First-principles data

* NpRh3 (R-3m, rhombohedral): DFT-PBEsol c13 173.2 GPa, c33 341.9 GPa, c44 77.25 GPa, largest on-site spin moment 2.140 μ_B, Poisson's ratio (Hill) 0.344, aggregate compressional wave velocity VP 4.790 km s⁻¹
* LaInAl (Pnma): r2SCAN+SOC heat of formation -0.6 eV/atom
* MgGa2SiAs4 (I-42m), (100) surface, 8.7 Å film: DFT-PBEsol work function φ 4.1 eV
* PtSe3TaTe (Cm, monoclinic), atomically thin sheet, 3L: rev-vdW-DF2 D(E) averaged from about 0.2 eV below to about 0.2 eV above EF 0.560 states/eV per atom
* AlSi2Ta5 (I4/mcm, tetragonal), neutral Ta-on-Al antisite (TaAl), 32-atom supercell, elemental reference states: DFT-HSE06 (remark: doubtful: it includes the strain energy of another functional's geometry) formation energy E_f 2.9 eV
* WMoSe2Te2 (Pmm2), neutral Te vacancy (next to 3 Mo), 24-atom cell, from the pure elements: r2SCAN+rVV10+SOC formation energy E_f 2.9 eV
* AlIn2Sr2 (C2/m, monoclinic), neutral Sr self-interstitial (Sr_i), 30-atom supercell, elemental reference states: DFT-HSE06 (remark: doubtful: it includes the strain energy of another functional's geometry) formation energy E_f 1.5 eV
* (11-20)-oriented BeHSbSr surface (P3m1, trigonal), 8.4 Å thick film: PET-OMat-S (machine-learned potential) surface energy per unit area 0.6 J/m²
* Pb2SSe (Pmmm, orthorhombic), neutral S self-interstitial (S_i), supercell size: 24 atoms: HSE03 calculated largest energy gap near the Fermi level 0.586 eV, calculated HOMO-LUMO energy gap ΔEHL 0.586 eV [measured: undoped PbS0.5Se0.5 (alloy, Fm-3m): band gap 0.33 eV (300 K)]
* Mo4S5Se2Te (Pm, monoclinic), atomically thin sheet, 2L: rVV10 (remark: doubtful) electron affinity 4.0 eV
* Al3As4In (P3m1, trigonal), neutral Al-on-In antisite (AlIn), supercell size: 32 atoms: mBJ calculated largest energy gap near the Fermi level 1.915 eV, calculated HOMO-LUMO energy gap ΔEHL 1.915 eV
* Y5Ru4Ni (P4/mmm), (101) surface, 6.6 Å film: DFT-r2SCAN surface energy per unit area 1.9 J/m²
* (11-20)-oriented IrKS2 surface (R3m, rhombohedral), 16.6 Å thick film: DFT-HSE06 calculated VBM–CBM gap 1.4 eV
* 1T-tantalum(IV) sulfide (P-3m1, trigonal), Pt substitutional on Ta (PtTa), 1 out of 9: rVV10 D(E) averaged from about 0.4 eV below to about 0.4 eV above EF 0.482 states/eV per atom
* AuPd2Se3 (P-3m1, trigonal), neutral Pd self-interstitial (Pd_i), 36-atom supercell, elemental reference states: DFT-r2SCAN formation energy E_f -0.2 eV
* AlGa6P7 (R3m, rhombohedral), As substitutional on P (AsP) (site 3 of 7), 1 out of 21: DFT-r2SCAN lattice constant a 3.865 Å, unit-cell parameter c 66.26 Å, ⟨d⟩ from the doped site to its 4 NNs 2.426 Å, volumetric strain based on volume per atom 0.544 %
* CaScZn4 (F-43m), Al substituting for Zn, 1 in 16: r2SCAN+D3(BJ)-ATM+SOC ΔE_sub -0.2 eV
* GeSi3Sn2 (P3m1, trigonal), Al substitutional on Si (AlSi) (site 5 of 6), 1 out of 18: MACE-MPA-0 (machine-learned potential) ΔE_sub 0.3 eV
* Ag3Li4 (I4/mmm, tetragonal): PET-OMAD-S (machine-learned potential) average volume per atom 15 Å³/atom
* (1 0 0)-oriented HfSe surface (I4_1md, tetragonal), 10.6 Å thick film: DFT-r2SCAN electron affinity 4.1 eV
* hafnon (hafnium orthosilicate), vanadium substitutional on Si, 1 out of 8: PBEsol+SOC total spin moment per cell 0.999 μ_B, largest on-site spin moment 0.864 μ_B, maximum absolute local orbital moment 0.030 μ_B
* CoMnSe2 (P-4m2, tetragonal), atomically thin sheet, layer number N = 1: rVV10+SOC (remark: doubtful) magnetic moment per atom 0.3 μB/atom
* Cd3Te5Zn2 (Cm, monoclinic): DFT-HSE06 heat of formation -0.6 eV/atom
* (10-10)-oriented Cu4Sc3Si2 surface (P-62m, hexagonal), 11.0 Å thick film: WC D(E) averaged from about 0.2 eV below to about 0.2 eV above EF 0.611 states/eV per atom
* Ca7O12Ru2Zn (R32, rhombohedral): SevenNet-l3i5 (machine-learned potential) G_VRH 39.41 GPa, polycrystalline Young's modulus (Hill) 105.2 GPa, highest Γ-point phonon frequency of the simulation cell 619.8 1/cm, alloy formation enthalpy from the R-3c parent compounds Ca4RuO6 and Zn4RuO6 -20.11 meV/atom, Poisson's ratio (Hill) 0.335, aggregate compressional wave velocity VP 6.027 km s⁻¹
* ZnGa2S4 (zinc thiogallate) (P-42m, tetragonal), P substitutional on S (PS), 1 out of 16: DFT (LDA) (remark: doubtful: it includes the strain energy of another functional's geometry) ΔE_sub 2.3 eV
* Se4Ti3 (P6_3/m, hexagonal), Ir substitutional on Ti (IrTi), 1 out of 12: vdW-DF2 D(E) averaged from about 0.4 eV below to about 0.4 eV above EF 0.733 states/eV per atom
* (1 0 0)-oriented Al2AuTi3 surface (Cmmm, orthorhombic), 3.9 Å thick film: DFT-r2SCAN work function φ 3.9 eV
* Mo2NbTa (P4/mmm, tetragonal): DFT-r2SCAN calculated VBM–CBM gap 0.0 eV
* SrMgLaIn (F-43m), neutral La-on-Mg antisite, 32-atom cell, from the pure elements: DFT-r2SCAN formation energy E_f 0.9 eV
* AsGa6N3P2 (Pm, monoclinic), neutral Li interstitial defect (Li_i), supercell size: 24 atoms: rev-vdW-DF2 D(E) averaged from about 0.4 eV below to about 0.4 eV above EF 0.123 states/eV per atom
* (1 1 1)-oriented K2Pt surface (Fm-3m, cubic), 8.6 Å thick film: DFT-HSE06 average nearest-neighbor distance 3.301 Å, film thickness t from the outermost nuclear positions 6.561 Å, minimum interatomic distance 3.297 Å